TiGeO₄ in Cmmm, (010)-oriented surface, slab thickness = 6.4 Å
functional: PBE+U
electron affinity: 5.51 eV

Sr₂HfO₄ in Pbam, (010)-oriented surface, slab thickness = 5.2 Å
functional: PBE0@PBE
electron affinity: 1.04 eV

CdI2-type FeBr₂, sheet, 3 layers thick
functional: DFT (PBEsol)
work function: 4.93 eV

O3-NaCoO2 in R-3m
functional: DFT (PBEsol)
lattice constant a: 2.890 Å
lattice constant c: 15.38 Å
experimental value: a = 2.888, c = 15.599 Å (rhombohedral layered, 300 K, hexagonal setting, powder XRD)